Calculated properties

| crystal | symmetry | method | result | expt. |
|---|---|---|---|---|
| wurtz-stannite AgCd2GaSe4 | Pmn21 | HSE06 with spin-orbit coupling | CBM spin splitting (HSE06) 0.000 meV; HSE06 Rashba coefficient α_R at the CBM 0.05 eV Å; fraction of the CBM spin texture along a single axis (HSE06) 69 %; HSE06-calculated overall uniaxial share of spin polarisation at the conduction band edge 69 %; valley splitting at the valence band maximum (HSE06) 0.000 meV; E_g^dir − E_g (HSE06+SOC) 0.00 eV | - |
| AtBaH | P-6m2, #187 | HSE06 with spin-orbit coupling | CBM spin splitting (HSE06) 0.000 meV; HSE06 band gap including spin-orbit coupling 3.29 eV; valence-band-edge spin splitting calculated with HSE06 0.000 meV; HSE06 Rashba coefficient α_R at the CBM 0.00 eV Å; Rashba parameter at the valence band maximum (HSE06) 0.00 eV Å; E_g^dir − E_g (HSE06+SOC) 0.19 eV | - |
| WSeBr4 | P-1 | HSE06 with spin-orbit coupling | CBM spin splitting (HSE06) 0.000 meV; HSE06 band gap including spin-orbit coupling 1.90 eV; valence-band-edge spin splitting calculated with HSE06 0.000 meV; HSE06 linear spin-splitting constant α_CBM 0.00 eV Å; HSE06 linear spin-splitting constant α_VBM 0.00 eV Å; E_g^dir − E_g (HSE06+SOC) 0.13 eV | - |
| As2Ca2Cd | Cmc2_1, #36 | HSE06 with spin-orbit coupling | CBM spin splitting (HSE06) 0.000 meV; HSE06 band gap including spin-orbit coupling 1.49 eV; fraction of the valence-band-edge spin texture along a single axis (HSE06) 83 %; valence-band-edge spin splitting calculated with HSE06 1 meV; HSE06 valence-band split-off energy 0.277 eV; HSE06 Rashba coefficient α_R at the CBM 0.01 eV Å | band gap 1.0 eV (UV/vis absorption) |